Calculated properties

| compound | space group | case | theory | atomic volume [Å³/atom] | measured |
|---|---|---|---|---|---|
| H₇Si₁₄C₁₄O₃ | No. 148 | - | r2SCAN | 10 | - |
| Ni₁₂Zn₄B | No. 229 | - | r2SCAN | 11 | - |
| Co₁₃Ge₃ | No. 221 | - | r2SCAN | 11 | - |
| CaSO4 | Cmcm | - | r2SCAN | 14 | volume 12.72 Å³/atom (diffraction) |
| Cs₂PdSb₂ | No. 63 | - | r2SCAN+rVV10 | 38 | - |
| Cs₂CuGaAs₂ | No. 84 | - | r2SCAN+rVV10 | 31 | - |
| Ge₃As₄ | No. 215 | - | HSE06 | 23 | - |
| K₂BiPaO₆ | No. 221 | - | r2SCAN | 16 | - |
| TiO2-OI | Pbca | - | r2SCAN | 10 | volume 10.72 Å³/atom (diffraction) |
| Ca₆Ti₅H₄O₁₄ | No. 1 | no spin | r2SCAN+U | 12 | - |
| CoNi₂Ge₄ | No. 12 | - | r2SCAN | 14 | - |
| KYH₄ | No. 166 | - | r2SCAN | 16 | - |
| RhPdBi2 | P-3m1 | - | r2SCAN+rVV10 | 22 | - |
| CsScRu(CN)₆ | No. 216 | - | r2SCAN | 20 | - |
| AuGaTe₂ | No. 115 | - | r2SCAN+rVV10 | 30 | - |
| ZnBe₃Se₄ | No. 121 | - | r2SCAN+rVV10 | 18 | - |
| Pd₅HgP | No. 123 | - | r2SCAN | 16 | - |
| Li₂Co₁₂Ni₇ | No. 164 | - | r2SCAN | 11 | - |
| LuScO3 | Pnma | - | r2SCAN | 12 | - |
| VSb₂I₂ | No. 166 | - | r2SCAN+rVV10 | 34 | - |
| HfNi₄Cu | No. 160 | - | r2SCAN | 12 | - |
| CsNa2Li9Si12O30 | P-1 | - | r2SCAN+rVV10 | 13 | - |
| CaTbTl₂ | No. 123 | - | BEEF-vdW | 29 | - |
| NiTiF₈ | No. 62 | - | r2SCAN+rVV10 | 11 | - |
| Ba₂La₅As₃S₄ | No. 139 | - | r2SCAN | 29 | - |
| MgAl₂O₄ | No. 74 | - | r2SCAN | 9 | MgAl2O4 (Fd-3m): volume 9.45 Å³/atom (diffraction) |
| Nd₂₄C₂O₃₅ | No. 2 | - | r2SCAN | 16 | - |
| Hf3NiAu2Al2Sn | Imm2 | - | PBEsol | 20 | - |
| RbNb₁₆Si₄Te₁₆ | No. 83 | - | r2SCAN+rVV10 | 28 | - |
| MgTi₃V₂Si₂O₁₆ | No. 81 | - | r2SCAN | 22 | - |
| BaCu2GeSe4 | P3121 | - | r2SCAN | 25 | - |
| Li₂Ga₂GeS₆ | No. 43 | - | HSE06 | 22 | - |